Li5TaO5 (C2/m) was studied in GGA-PBE, where its lattice constant a equals 9.816 Å, its lattice parameter b equals 4.024 Å, its c lattice constant equals 5.844 Å and its β (conventional cell) equals 108.7 °. A Mn_Ni center (site 5 of 5) in Pt3Ni5Si8 (Pm, no. 6) (substituted fraction x = 1/10) was studied in GGA-PBE, where its lattice constant a equals 5.320 Å, its lattice parameter b equals 3.452 Å, its c lattice constant equals 11.71 Å, its mean dopant-site bond length (CN = 10) equals 2.545 Å and its per-atom volume change ΔV/V_0 equals -0.144 %. Within GGA-PBE, CdSiN2 (R3m, no. 160) is found to have a lattice constant a of 3.169 Å, a c lattice constant of 17.31 Å, a theoretical density of 5.575 g/cm^3, a mean distance to the closest neighbouring atom of 1.846 Å and a shortest interatomic distance d_min of 1.636 Å. Within GGA-PBE, PbSbO2Br (I4mm, no. 107) is found to have a lattice constant a of 3.933 Å and a c lattice constant of 13.31 Å. gold monoselenide (C2/m, no. 12) was studied in GGA-PBEsol, where its lattice constant a equals 7.747 Å, its lattice parameter b equals 3.733 Å, its c lattice constant equals 6.471 Å, its theoretical density equals 10.42 g/cm^3, its mean distance to the closest neighbouring atom equals 2.466 Å and its β (conventional cell) equals 109.9 °. As measured, it has a = 8.355, b = 3.663, c = 6.262 Å (X-ray diffraction, on the paper's own axes). ordered Ga1.5Al0.5O3 (Cm, no. 8) was studied in GGA-PBEsol, where its lattice constant a equals 12.20 Å, its lattice parameter b equals 3.025 Å and its c lattice constant equals 5.768 Å. A P_Se center in TaWS3Se (P3m1, no. 156) (substituted fraction x = 1/4) was studied in PBE+D3(BJ), where its lattice constant a equals 3.261 Å, its c lattice constant equals 12.07 Å, its mean dopant-site bond length (CN = 3) equals 2.425 Å and its per-atom volume change ΔV/V_0 equals -0.782 %. A two-dimensional (2D) nanosheet of Hf2ZrSe6 was studied in GGA-PBEsol, where its lattice constant a equals 3.725 Å, its lattice parameter b equals 19.31 Å and its z_max − z_min of the atomic positions equals 3.155 Å.